Computed values

compound; space group; method; result; expt.
hexagonal TiPdGe; No. 189; DFT-r2SCAN; "lattice constant a 6.594 Å; lattice constant c 3.716 Å"; a = 6.603, c = 3.7 Å (293 K, diffraction)
orthorhombic Nb3VRh4In2; No. 38; PET-MAD-S 1.6 (machine-learned potential); volume 16.4 Å³ per atom; -